Calculated properties

With r2SCAN, we obtain for LaCoSn (space group P4/nmm) (remark: doubtful) a shear modulus (Hill average) of 33.90 GPa, a Young's modulus (Hill average) of 85.33 GPa, an elastic constant C11 of 126.1 GPa, an elastic constant C12 of 32.68 GPa, an elastic constant C13 of 27.60 GPa and an elastic constant C33 of 105.0 GPa.
Calculations on Mn₂Fe₅Pt (space group P4mm) with vdW-DF2 yield a formation energy of 0.00 eV/atom.
Calculations on silver gallium sulfide (AgGaS₂) (space group P3m1) with MACE-MPA-0 (machine-learned potential) yield a volume of 19.5 Å³/atom. Experiment gives AgGaS2 (I-42d) a volume of 21.30 Å³/atom (diffraction).
Calculations on Bi₅GeS₄ (space group I4/m) with PBEsol yield a formation energy of -0.11 eV/atom.
With PET-MAD-S 1.6 (machine-learned potential), we obtain for PtCu₃ (space group P4/nmm) (ε_biax = -2.4% in the (001) plane) a volume of 12.4 Å³/atom.
Calculations on Co₃Ni₅ (space group Pmm2) with PBEsol+DMFT yield a largest lasting moment of a d shell in the paramagnet of 1.004 μB, a largest instantaneous moment of a d shell of 1.667 μB and a mass enhancement of the quasiparticles of 2.341.
With r²SCAN+D3(BJ), we obtain for lithium uranate (Li₂UO₄) (space group Cmmm) a formation energy of -2.81 eV/atom. In experiments on Li2UO4 (Pnma), the formation enthalpy is -2.913 eV/atom (298.15 K, solution calorimetry).
Calculations on RbMg₄Sb₃ (space group P4/mmm) with AM05 yield an elastic Debye temperature of 186.2 K.
Calculations on calcium disulfide (CaS₂) (space group Pa3̄) with r²SCAN+D3(BJ) yield a longitudinal speed of sound in a polycrystal of 5.592 km/s, a transverse speed of sound in a polycrystal of 2.721 km/s and an elastic Debye temperature of 315.6 K.
Calculations on scheelite-type yttrium orthovanadate ([001] axis strained uniaxially by -4.5%) with WC yield a calculated band gap of 2.85 eV. When unstrained YVO4 (I41/amd) is measured, the band gap is 3.5 eV (host of activated phosphor).
Calculations on FeIr₆Cu (space group P4/mmm) ([110] axis strained uniaxially by -1.2%) with PET-OMat-S (machine-learned potential) yield an energy relative to the unstrained cell of 2.316 meV/atom and a uniaxial stress, positive in tension of -4.713 GPa.
With HSE06, we obtain for HfAlCN (space group P3m1) a calculated smallest direct gap of 0.907 eV.
Calculations on Bi₃Sb₂S₂ (space group C2/m) with LDA yield a density of states within about 0.2 eV of the Fermi level of 0.323 states/eV per atom.
Calculations on Al2In6P2Sb5As (space group Cm) with PET-OMAD-S (machine-learned potential) yield an elastic Debye temperature of 224.3 K.
With r2SCAN, we obtain for Ti2Co2SiGe (space group Pmc21) (Pmc21 order with 67% unlike pairs) a volume of 13.2 Å³/atom.
With r²SCAN+rVV10, we obtain for Ag2HfWO6 (space group R3) a calculated smallest direct gap of 2.426 eV.
Calculations on Ta₃Co₅ (space group Cmmm) (pressurized to 8 GPa) with SG4 yield a volume of 12.4 Å³/atom.
With MACE-MPA-0 (machine-learned potential), we obtain for Na5CuO2Te (space group P4/mmm) a shear modulus (Hill average) of 15.97 GPa, a Young's modulus (Hill average) of 41.17 GPa, an elastic constant C11 of 63.96 GPa, an elastic constant C12 of 14.96 GPa, an elastic constant C13 of 20.24 GPa and an elastic constant C33 of 53.94 GPa.
With r2SCAN, we obtain for LaScOSe₂ (space group P4/nmm) an onset of strong absorption (10 per μm) of 2.426 eV, a reflectance at 589 nm of 28.02 %, a refractive index at 589 nm of 3.239, a refractive index at 193 nm of 2.082 and an extinction coefficient at 193 nm of 1.533.
Calculations on Sc₃Se₂S (space group Immm) with MS-B86bl (remark: doubtful: it includes the strain energy of another functional's geometry) yield a formation energy of -1.66 eV/atom.
Calculations on ordered Hg₀.₇₅Zn₀.₂₅Se (space group Amm2) with LDA (remark: without LO-TO splitting) yield a highest zone-center phonon of 200 cm-1.
With r2SCAN, we obtain for Mg2Zn2S3Te (space group R3m) a density of 3.582 g/cm³, a mean distance to the nearest neighbour of 2.413 Å, a lattice constant a of 4.020 Å, a lattice constant c of 40.06 Å and a mean distance from the Mg site to its 4 nearest neighbours of 2.570 Å.
Calculations on Al₅GaAs₅Se (space group P1) with r2SCAN yield a density of states within about 0.4 eV of the Fermi level of 0.286 states/eV per atom.
With HSE06, we obtain for pyrochlore Lu₂V₂O₇ (pressurized to 6 GPa) a magnetic moment of 0.18 μB/atom. Measurements on Lu2V2O7 (pyrochlore, Fd-3m) at ambient pressure find a saturation moment per atom of 0.169 μB (4.2 K).
Calculations on BaTi2ZrO6 (space group P4/mmm) with PBEsol yield a density of states within about 0.2 eV of the Fermi level of 0.473 states/eV per atom.
Calculations on ordered Ba₀.₂₅Ca₀.₇₅Te (space group Cmmm) with r2SCAN yield a bulk modulus of 37 GPa.
Calculations on SbGaO₃ (space group R3m) with vdW-DF-cx (remark: doubtful: it includes the strain energy of another functional's geometry) yield a formation energy of -1.63 eV/atom.
Calculations on Ba₂CdS₃ (space group P3̄m1) with HSE06 yield a calculated band gap of 3.02 eV.
With PBEsol, we obtain for Be2Zn3SSe4 (space group I-4m2) an electron effective mass of 0.18 m_e.
With RPA@PBEsol, we obtain for B2 CoFe (remark: doubtful: it includes the strain energy of another functional's geometry) a formation energy of -0.12 eV/atom.
Calculations on Hf₃NiRh₂ (space group P4/mmm) with HSE06 (remark: doubtful: it includes the strain energy of another functional's geometry) yield a formation energy of -0.81 eV/atom.
With PBEsol, we obtain for TiW₂Mo₃Co₇ (space group R3m) a magnetic moment of 0.10 μB/atom.